Crystal  Space group  System  experimental value  Method  Remark  Result
orthorhombic ScGaAl$_2$N$_4$  Cmmm, orthorhombic  4 GPa  -  r²SCAN  -  mean lattice thermal conductivity at 300 K 16.66 W/(m K); mean lattice thermal conductivity at 300 K with a single isotope of each element 16.75 W/(m K)
tetragonal Rb$_2$PdF$_5$  P4/mmm, tetragonal  +2.4% biaxial strain parallel to (100)  -  r²SCAN  -  calculated band gap 0.00 eV
hexagonal SrLiSi  P6$_3$/mmc, hexagonal  -  -  GGA-PBEsol  doubtful  density of states within about 0.2 eV of the Fermi level 1.040 states/eV per atom
α-WSnO$_4$  -  +2.25% biaxial strain parallel to (100)  unstrained WSnO4 (Pnna): volume 13.65 Å³/atom (diffraction)  GGA-PBEsol  -  volume 14.1 Å³/atom